First-principles data

Q: What does DFT (LDA) give for CNNbV in C2/m (at 9 GPa)?
A: The near-Fermi-level density of states (DOS, window half-width ≈ 0.2 eV) is 0.387 states/eV per atom.

Q: What does DFT-r2SCAN give for Fe<sub>5</sub>SiSn<sub>2</sub> in Cmmm (+3% uniaxial strain along [010]) (remark: not the ground state; doubtful: it relaxed to a cell whose proportions differ from the given one's by over 8%)?
A: The near-Fermi-level density of states (DOS, window half-width ≈ 0.4 eV) is 0.737 states/eV per atom, the spin polarisation in the vicinity of the Fermi level is -35.66 %, the largest atomic spin magnetic moment is 2.888 Bohr magnetons, the strain energy is 3.343 meV atom⁻¹ and the σ<sub>uniaxial</sub> (tensile > 0) is 2.307 GPa.

Task: estimate the r2SCAN+D3(BJ) result for CTe<sub>2</sub> in Pnma.
Answer: direction-averaged hole mass m<sub>h</sub> (harmonic mean) 0.619 mₑ

Task: estimate the DFT-PBEsol result for AuBaF<sub>5</sub> in P-1.
Answer: incompressibility 15 GPa

Q: What does DFT-PBEsol give for NiAg4Al5 in P3m1?
A: The mean atomic volume is 15 Å^3/atom.

Q: What does SevenNet-l3i5 (machine-learned potential) give for Co2C in Pnnm (+1.6% uniaxial strain along [001])?
A: The mean atomic volume is 9 Å^3/atom.
In experiments on unstrained Co2C (Pnnm), the volume is 9.38 Å³/atom (diffraction).

Task: estimate the mBEEF result for Cs<sub>6</sub>Hg<sub>4</sub>KP<sub>4</sub>Rb in Cm (remark: doubtful: it includes the strain energy of another functional's geometry).
Answer: formation enthalpy -0.3 eV atom⁻¹

Task: estimate the RPA@r2SCAN result for TlInBiH in P3m1.
Answer: formation enthalpy 0.1 eV atom⁻¹

Q: What does evGW0@r2SCAN give for GaAl2B2P5 in R3m?
A: The computed E<sub>g</sub>^dir is 1.907 eV and the median energy of optical excitations is 6.147 eV.

Task: estimate the DFT-r2SCAN result for Cs<sub>3</sub>Cu<sub>2</sub>I in P4/mmm (on the lattice of Cs3Au2I).
Answer: stiffness matrix element C33 17.72 GPa, stiffness matrix element C44 7.02 GPa, Voigt-Reuss-Hill Poisson ratio ν<sub>VRH</sub> 0.241, longitudinal sound speed in the polycrystalline material 2.190 km s⁻¹, aggregate shear-wave velocity V<sub>S</sub> 1.280 km s⁻¹ and Debye temperature from elastic wave velocities 120.9 K

Q: What does WC give for Au<sub>4</sub>Si in I-42m?
A: The computed bandgap energy is 0.0 eV.

Q: What does OFR2 give for Re6IrCo in P4/mmm (remark: doubtful: it includes the strain energy of another functional's geometry)?
A: The formation enthalpy is 0.0 eV atom⁻¹.

Task: estimate the SevenNet-0+D3(BJ) (machine-learned potential) result for Cd3ZnS3Te in P3m1 (-1% uniaxial strain along [11-20]).
Answer: mean atomic volume 26 Å^3/atom

Task: estimate the DFT-r2SCAN result for Al<sub>4</sub>Cu<sub>2</sub>W<sub>3</sub> in C2/m (on the lattice of Ti3Cu2Al4).
Answer: average nearest-neighbour interatomic distance 2.516 Å and average distance from the W site to its 14 nearest neighbors 2.851 Å

Q: What does DFT-r2SCAN give for In2Al5P5Sb2 in R3m (+1.5% uniaxial strain along [11-20])?
A: The mean atomic volume is 25 Å^3/atom.

Q: What does rVV10 give for C12H10As2Te2 in P1 (remark: doubtful: it relaxed to a cell whose proportions differ from the given one's by over 8%)?
A: The computed bandgap energy is 0.6 eV.

Q: What does DFT-PBEsol give for Ca<sub>2</sub>Se<sub>4</sub>Ti in Cmmm?
A: The mean atomic volume is 26 Å^3/atom.

Q: What does optB88-vdW give for MoSe<sub>4</sub>Ta<sub>2</sub>Te<sub>2</sub> in P3m1?
A: The near-Fermi-level density of states (DOS, window half-width ≈ 0.2 eV) is 0.744 states/eV per atom.

Q: What does DFT-PBEsol give for AlAuSr in Pnma?
A: The formation enthalpy is -0.6 eV atom⁻¹.

Q: What does DFT-r2SCAN give for Cu<sub>2</sub>Mg<sub>3</sub>Mn<sub>3</sub> in Immm?
A: The density ρ is 4.663 g/cm^3, the average nearest-neighbour interatomic distance is 2.698 Å, the lattice parameter along the a axis is 4.193 Å, the b lattice parameter is 4.210 Å, the unit-cell edge length c is 14.72 Å and the average distance from the Mg site to its 12 nearest neighbors is 2.895 Å.

Q: What does MACE-MPA-0 (machine-learned potential) give for As<sub>4</sub>CdFeGe<sub>2</sub> in I-4?
A: The min. optical phonon freq. at Γ (imag. as negative) is 47.95 cm-1.

Task: estimate the r2SCAN+SOC result for Bi<sub>8</sub>Ga<sub>3</sub>In<sub>5</sub> in C2/m.
Answer: near-Fermi-level density of states (DOS, window half-width ≈ 0.4 eV) 0.512 states/eV per atom

Q: What does DFT-r2SCAN give for Ag<sub>2</sub>AlGaTe<sub>4</sub> in Pc?
A: The mean atomic volume is 31 Å^3/atom.

Q: What does DFT-HSE06 give for Cd3Pb3S2Se4 in P3m1?
A: The density ρ is 5.693 g/cm^3, the average nearest-neighbour interatomic distance is 2.711 Å, the lattice parameter along the a axis is 4.333 Å, the unit-cell edge length c is 24.02 Å and the average distance from the Pb site to its 4 nearest neighbors is 2.929 Å.

Q: What does DFT (LDA) give for CuO<sub>8</sub>P<sub>2</sub>Sr<sub>2</sub> in C2/m (remark: doubtful: it includes the strain energy of another functional's geometry)?
A: The formation enthalpy is -2.8 eV atom⁻¹.

Task: estimate the DD-RSH-CAM result for Ca<sub>2</sub>O<sub>4</sub>Ti in P4<sub>1</sub>22.
Answer: computed bandgap energy 6.6 eV

Q: What does DFT-PBEsol give for NbRhCu2Ni2 in Imm2?
A: The Debye temperature from elastic wave velocities is 469.0 K.

Task: estimate the evGW0@r2SCAN result for C<sub>9</sub>H<sub>8</sub>ClNO<sub>3</sub> in P-1 (at 3 GPa).
Answer: computed bandgap energy 5.4 eV

Q: What does vdW-DF3-opt2 give for hcp Ar?
A: The incompressibility is 4 GPa.
When Ar (solid, Fm-3m) is measured, the bulk modulus is 2.68 GPa (0 K).

Task: estimate the DFT-HSE06 result for Bi<sub>2</sub>SbSe<sub>4</sub> in Imma (remark: without LO-TO splitting).
Answer: highest-frequency Γ mode without LO–TO splitting 170 cm-1

Q: What does DFT-r2SCAN give for CsH<sub>2</sub>O<sub>8</sub>P<sub>2</sub>Sc in P2<sub>1</sub>/c (+4.5% uniaxial strain along [100])?
A: The strain energy is 7.304 meV atom⁻¹ and the σ<sub>uniaxial</sub> (tensile > 0) is 4.143 GPa.

Q: What does PET-MAD-S 1.6 (machine-learned potential) give for gamma-HZr in P4<sub>2</sub>/mmc (-0.8% biaxial strain in the (001) plane)?
A: The strain energy is 0.752 meV atom⁻¹ and the mean biaxial stress (tension positive) is -1.154 GPa.